Computed values

We ran r2SCAN on orthorhombic CoRhPd in Cmcm, #63 and found that its colour CIELAB (L*) is 86, its colour CIELAB (a*) is 1, its colour CIELAB (b*) is -1 and its colour CIELAB (C*) is 1.

When tetragonal Cs₂Mg₅Sn₃ in I4/mmm, #139 is calculated with r2SCAN, the plasma frequency is 1.51 eV, the rms Fermi velocity is 2.97 ×10⁵ m/s, the resistivity times mean free path is 70.3 ×10⁻¹⁶ Ω m², the lowest plasma frequency is 0.58 eV, the highest plasma frequency is 1.81 eV and the resistivity times mean free path along best axis is 49.7 ×10⁻¹⁶ Ω m².

We ran r2SCAN on orthorhombic Sr₆PtAu₅ in Cmmm, #65 and found that its mean Bader basin volume (Sr) is 19.1 Å³, its mean Bader basin volume (Pt) is 35.6 Å³ and its mean Bader basin volume (Au) is 34.8 Å³.

When rhombohedral Ba₄Au₃ in R-3m, #166 is calculated with r2SCAN, the absorption of a small sphere in water (400 to 700 nm) is 43 μm²/μm³ and the absorption of a small sphere in water (700 to 1350 nm) is 9.4 μm²/μm³.

We ran r2SCAN+rVV10 on rhombohedral CeYSe₂ in R-3m, #166 and found that its formation energy is -2.10 eV/atom.

We ran r2SCAN on γ-Zn₃(PO₄)₂ in P2₁/c, #14 and found that its hole mass (along b) is 1.4 m_e, its hole mass (at 15° from c) is 3.1 m_e and its hole mass (at 15° from the normal to the bc plane) is 13 m_e.

When NaFeW2O8 in P2/c is calculated with HSE06, the theoretical band gap is 3.70 eV. Experiment gives NaFeW2O8 (P2/c) a band gap of 2.3 eV (powder, optical).

When rhombohedral Ba₇Ca₂Mn₃V₂O₂₀ in R-3m, #166 is calculated with r2SCAN+U, the electron mass (in the ab plane) is 5.7 m_e.

When orthorhombic PdIn₆Sn₂ in Amm2, #38 is calculated with r2SCAN, the unscreened plasma energy of free electrons is 5.67 eV, the least unscreened plasma energy over polarisations is 4.91 eV, the lowest plasmon is 12.09 eV, the plasmonic quality −ε1/ε2 at 633 nm is 1.3, the sunlight absorbed by an opaque piece is 19 % and the daylight through a 10 nm film is 14 %.

When monoclinic Pa₂O₅ in C2/c, #15 is calculated with r2SCAN, the formation energy is -3.80 eV/atom.

We ran r2SCAN on orthorhombic La₂Pd₆GaB in Pmmn, #59 and found that its absorption of a small sphere in water (400 to 700 nm) is 18 μm²/μm³ and its absorption of a small sphere in water (700 to 1350 nm) is 7.0 μm²/μm³.

When C15 GdFe2 in Fd-3m is calculated with r2SCAN, the magnetisation is 0.78 T and the spin polarisation at Fermi level is 60 %. When it is measured, the saturation magnetisation is 0.51 T (MgCu2 type, 298 K).

When orthorhombic CaIrIn₂Al₂ in Pmma, #51 is calculated with r2SCAN, the states at the Fermi level is 0.20 per eV per atom.

When orthorhombic Mo₁₂CoSi₃ in Pmmm, #47 is calculated with r2SCAN, the states at the Fermi level per eV per atom of its element (Mo 4d) is 0.48, the states at the Fermi level per eV per atom of its element (Co 3d) is 1.53 and the states at the Fermi level per eV per atom of its element (Si 3p) is 0.13.

When Rb2Cu2NpTe4 in C2/m is calculated with r2SCAN+rVV10, the formation energy is -0.91 eV/atom.

We ran r2SCAN on Mo2CrFe3 in R-3m and found that its states at the Fermi level is 1.17 per eV per atom.